Calculated properties

- B1 cadmium(II) selenide, +2.4% uniaxial strain along [111]: SCAN (remark: doubtful) N(E) within ~0.2 eV of E_F 0.089 states/eV per atom
- ordered Sn0.25Si0.75 in Pmma: GGA-PBEsol average volume per atom 22.9 Å³/atom
- GeSn5N8 in F-43m, -3% uniaxial strain along [001]: r²SCAN (remark: doubtful) harmonic mean of the directional hole effective masses 0.758 mₑ
- molybdenum(IV) selenide, two-dimensional structure, +0.75% biaxial strain in its plane: GGA-PBEsol harmonic mean of the directional hole effective masses 0.618 mₑ, elastic strain energy 1.377 meV per atom, average in-plane stress σ_2D (+ tensile, − compressive) 1.051 N/m
- Hf3NbS8 in P2/m, +3% uniaxial strain along [010], other dimensions held: r2SCAN+D3(BJ) (remark: doubtful) N(E) within ~0.4 eV of E_F 0.258 states/eV per atom
- Co3Ag3In2Bi2 in Pmm2: r²SCAN (remark: doubtful: it includes the strain energy of another functional's geometry) formation energy from the elements 0.31 eV atom⁻¹
- ordered AlTe0.25Se0.5S0.25 in P3m1: PET-MAD-S 1.6+D3(BJ) (machine-learned potential) formation energy from the elements -0.73 eV atom⁻¹
- hexagonal tantalum disilicide, -0.75% biaxial strain in the (11-20) plane: GGA-PBE N(E) within ~0.2 eV of E_F 0.323 states/eV per atom
- TaNb2W3 in C2/m: GGA-PBEsol average volume per atom 16.5 Å³/atom
- ordered MgS0.8Te0.2 in I4/m: SevenNet-l3i5 (machine-learned potential) (remark: without LO-TO splitting) highest Γ-point phonon frequency 299 cm-1
- KBiTi2O6 in C2/m: MACE-MPA-0 (machine-learned potential) average volume per atom 16.8 Å³/atom
- Al2NP in P3m1, -4.5% biaxial strain in the (0001) plane: GGA-PBE elastic strain energy 45.81 meV per atom, half-trace of the in-plane stress tensor (compression negative) -11.59 GPa
- cubic PbTiO3 in Pm-3m: GGA-PBEsol a-axis lattice constant 3.918 angstrom, density 8.367 g/cm3, average nearest-neighbor distance 2.121 angstrom, shortest O nearest-neighbour distance 1.959 angstrom, largest O–ligand distance in the first coordination shell 1.959 angstrom; vs observed: a = 3.96 Å (cubic perovskite); PbTiO3 (tetragonal perovskite, P4mm): density 7.97 g/cm³
- Ni2AgSn in Fm-3m: GGA-PBE C44 69.91 GPa, orientationally averaged unscreened plasma frequency 6.376 eV, orientationally averaged ρλ figure of merit 7.717 10⁻¹⁶ Ω m², ν_VRH 0.393
- WSSe in P-3m1, -2.4% biaxial strain in the (0001) plane: PBE+D3(BJ) average volume per atom 17.9 Å³/atom
- GeSi2 in Imm2, +1.6% biaxial strain in the (001) plane, other dimensions held: GGA-PBEsol half-trace of the in-plane stress tensor (compression negative) 2.987 GPa
- ordered Ba0.5Ca0.5TiO3 in Fm-3m, -0.75% biaxial strain in the (111) plane: GGA-PBEsol (remark: doubtful: the result may have an error that comes from the set-up or the analysis) m_e* 0.55 mₑ
- KCdNiF6 in Imma: PBE+U net magnetization 0.00 Bohr magnetons per atom
- VNb2TaO8 in P2/m, -1% uniaxial strain along [100]: BLYP calculated E_gap 0.00 eV
- ordered Si0.5Sn0.5 in P3m1: GGA-PBEsol average volume per atom 26.9 Å³/atom
- Pb2SnSeTe2 in Imm2: GGA-PBEsol average volume per atom 30.9 Å³/atom
- LiBiGe2P4 in I-4: GGA-PBE formation energy from the elements -0.05 eV atom⁻¹
- ordered Sn0.125Si0.875C in R3m: PET-OMAD-S (machine-learned potential) wavenumber of the lowest-lying optical phonon at the Brillouin zone centre (negative if imaginary) 73.81 cm-1
- Ba2InSbTe5 in Cmc21: MACE-MPA-0 (machine-learned potential) G_Hill 12.92 GPa, VRH Young's modulus 33.31 GPa, ν_VRH 0.290, isotropic aggregate V_P 2.780 km s⁻¹, polycrystalline shear wave velocity 1.513 km s⁻¹, Debye temperature derived from elastic moduli 150.0 K
- NbPtS4 in C2/m: r²SCAN calculated E_gap 0.00 eV
- HfO2 in P42/nmc, +1% biaxial strain in the (001) plane: PBE0@PBE calculated E_g (direct) 7.220 eV; vs observed: unstrained HfO2 (monoclinic, P21/c): smallest direct gap 5.61 eV (powder, 300 K, diffuse reflectance)
- Sr2PbTiO6 in P4/mmm: GGA-PBE G_Hill 75.71 GPa, VRH Young's modulus 190.9 GPa, C11 253.1 GPa, C12 76.02 GPa, C13 72.17 GPa
- ordered GeS0.25Se1.75 in P3m1: rev-vdW-DF2 average volume per atom 22.6 Å³/atom
- Sr2HfZrO6 in Fm-3m, at 3 GPa: HSE06@PBE calculated E_g (direct) 5.406 eV
- Al3NP2 in P3m1: r²SCAN incompressibility 108 GPa
- Cu2TlTe2 in I4/mmm: SevenNet-0 (machine-learned potential) average volume per atom 25.1 Å³/atom
- Bi2Sb4SeTe8 in Cm: r2SCAN+D3(BJ) a-axis lattice constant 22.32 angstrom, cell length b 4.292 angstrom, c 11.43 angstrom, density 6.756 g/cm3, average nearest-neighbor distance 2.991 angstrom, conventional unit cell angle β 115.8 °